Simulation summary

We ran vdW-DF3-opt2 on Mg2Ga2S5 [P-3m1] and found that its magnetic moment per atom is 0.00 μB/atom.

We ran DFT-r2SCAN on Cs2Cu3CdSe4 [P42/mcm, tetragonal] and found that its formation energy is -0.72 eV/atom.

We ran r2SCAN+rVV10 on K35F39 [P2/m, monoclinic] (remark: without LO-TO splitting) and found that its highest-frequency Γ mode without LO–TO splitting is 576 cm-1.

When HgIBr [Cm] is calculated with r2SCAN+D4, the theoretical minimum direct band gap is 2.42 eV. Experimentally, HgIBr (alloy, Cmc21) has a band gap of 2.7 eV (approximate absorption edge from UV-vis diffuse reflectance).

We ran an optimally tuned hybrid with spin-orbit coupling on Cs4Cd2Br3Cl5 [Pm, monoclinic] and found that its theoretical bandgap energy is 7.14 eV.

We ran DFT-r2SCAN on Fe8Co3Rh5 [Pm-3m, cubic] and found that its formation energy is -0.20 eV/atom.

We ran DFT-r2SCAN on ThCoC [P42/mmc, tetragonal] and found that its calculated density is 10.10 g cm⁻³, its cohesive energy is 6.40 eV/atom and its DOS(E_F) is 0.428 per eV per atom.

When VTcO4 [I41md] is calculated with a test of r2SCAN+U's magnetic order (no splitting calculated), the HSE06 mean altermagnetic band splitting is 0.000 eV.